formula & space group & system & method & remark & result & lab value \\
\hline
tetragonal Be₂B & I4/mcm, #140 & - & DFT-r2SCAN & - & shear modulus 115 GPa; modulus of elasticity in tension 280 GPa & Be2B (Fm-3m): shear modulus = 123 GPa (ceramic, ultrasonic velocity) \\
AgBi2Te4 & R-3m & - & DFT-r2SCAN & - & crystallographic density Dx 7.00 g cm⁻³; energy relative to competing phases 27 meV per atom; atomisation energy per atom 2.55 eV/atom; DOS at the Fermi level 0.17 per eV per atom & - \\
trigonal Y₃AlSb₄ & P3m1, #156 & ISPIN = 1 & r2SCAN+rVV10 & - & crystallographic density Dx 5.47 g cm⁻³; atomisation energy per atom 4.53 eV/atom; DOS at the Fermi level 0.146 per eV per atom & - \\
cubic Sr₃Ti₄Si₁₆N₂₈ & P4̄3m, #215 & - & DFT-r2SCAN & - & V/N 10.8 Å³/atom & - \\
In3MoO6 & P1 & - & DFT (HSE06) & - & Eg (HSE06 starting point for G₀W₀) 0.76 eV & - \\
triclinic Ca₂SnPF₃ & P1, #1 & - & DFT-r2SCAN & - & net spin moment 0.00 μB per atom & - \\
cubic LiPt₂Ga & Fm3̄m, #225 & - & DFT-r2SCAN & - & crystallographic density Dx 14.35 g cm⁻³; atomisation energy per atom 4.70 eV/atom; DOS at the Fermi level 0.512 per eV per atom & - \\
Ag2HgGeTe4 & I-4 & (001) surface & r2SCAN+rVV10 & may be polar & surface energy per unit area 0.40 J/m^2 & - \\
trigonal NbGe₆ & P3, #143 & - & DFT-r2SCAN & - & computed bandgap energy 0.00 eV & - \\
tetragonal Hf₃O₄H₄ & I4/mmm, #139 & - & DFT-r2SCAN & - & net spin moment 0.00 μB per atom & - \\
monoclinic CaTcSiO₅ & C2/c, #15 & - & DFT-r2SCAN & - & computed bandgap energy 1.61 eV & - \\
KNaTiF6 & P4/nmm & - & DFT-r2SCAN & - & computed bandgap energy 5.38 eV & - \\
cubic CsLiSn₂ & Fd3̄m, #227 & (331) slab & DFT-r2SCAN & may be polar & surface energy per unit area 0.36 J/m^2 & - \\
Mn3Cu4Si & P-6m2 & - & DFT-r2SCAN & - & crystallographic density Dx 7.37 g cm⁻³; energy relative to competing phases 136 meV per atom; atomisation energy per atom 3.77 eV/atom; DOS at the Fermi level 0.54 per eV per atom & - \\
rhombohedral NiSnO₃ & R3c, #161 & - & r2SCAN+U & - & compression modulus 195 GPa & - \\
Cu6B12O25 & C2 & - & r2SCAN+U & the magnetic order is undecided & largest site-resolved magnetic moment 1.28 μ_B; saturation magnetization 0.06 T; energy gain of the FM state over the most stable alternative spin configuration -4 meV per magnetic atom & - \\
MnCN2 & R-3m & - & DFT-r2SCAN & - & relative total energy ΔE of the chalcopyrite structure 467 meV per atom & - \\
monoclinic HgBe₄Se₅ & P2₁, #4 & - & r2SCAN+rVV10 & - & formation enthalpy -0.77 eV/atom & - \\
cubic perovskite BaVO₃ & - & double counting: following, bands: r2scan, kelvin: 600 & r2SCAN+DMFT at 600 K & - & proportion of states on the magnetic ions at the poorer edge of the DMFT band gap, defined as 0 if the gap is absent or set by a broad band 0.00 % & - \\
trigonal ScRe₂C₂ & P3̄m1, #164 & (0001) slab & DFT-r2SCAN & - & workfunction 3.19 eV & - \\
tetragonal Cu₃In₂Sb₄ & P4̄2m, #111 & - & r2SCAN+rVV10 & - & V/N 26.2 Å³/atom & - \\
trigonal Ni₁₂Al₁₁Si & P3, #143 & (21̄1̄3) slab, ISPIN = 1 & DFT-r2SCAN & - & surface energy per unit area 2.13 J/m^2 & - \\
rhombohedral Bi₂Te₃ & R3̄m, #166 & - & r2SCAN+rVV10 & - & compression modulus 29 GPa & bulk modulus = 28.1 GPa (powder, equation-of-state fit below 3.2 GPa) \\
monoclinic In₄Pa₂O₁₁ & P2, #3 & - & DFT-r2SCAN & - & formation enthalpy -2.58 eV/atom & - \\
α-CF₄ & - & - & DD-RSH-CAM & - & computed Eg^dir − Eg (DD-RSH-CAM) 0.05 eV & - \\
Hf2Mn4InGa2C3 & Cmcm & - & DFT-r2SCAN & - & V/N 13.3 Å³/atom & - \\
tetragonal LaMn₃AlN₄ & P4₂/m, #84 & - & DFT-r2SCAN & - & formation enthalpy -1.00 eV/atom & - \\
orthorhombic Ca₅LaCo₆N₆ & C222, #21 & - & DFT-r2SCAN & - & V/N 15.2 Å³/atom & - \\
orthorhombic TmCrGe & Pnma, #62 & - & DFT-r2SCAN & 4f moments left out & largest site-resolved magnetic moment 3.48 μ_B; saturation magnetization 0.00 T; modulus of the electron spin polarization P(EF) 0.00 %; energy gain of the FM state over the most stable alternative spin configuration -301 meV per magnetic atom & - \\
orthorhombic Ba₂MoN₂ & Pmmn, #59 & - & DFT-r2SCAN & - & V/N 21.8 Å³/atom & - \\
triclinic MgSc₂TaS₆ & P1̄, #2 & - & r2SCAN+rVV10 & - & crystallographic density Dx 4.00 g cm⁻³; energy relative to competing phases 35 meV per atom; atomisation energy per atom 5.48 eV/atom; DOS at the Fermi level 0.08 per eV per atom & - \\
monoclinic Ni₂Au₂Se₅ & P2/m, #10 & - & r2SCAN+rVV10 & - & largest site-resolved magnetic moment 0.35 μ_B; saturation magnetization 0.00 T; modulus of the electron spin polarization P(EF) 0.00 %; energy gain of the FM state over the most stable alternative spin configuration -5 meV per magnetic atom & - \\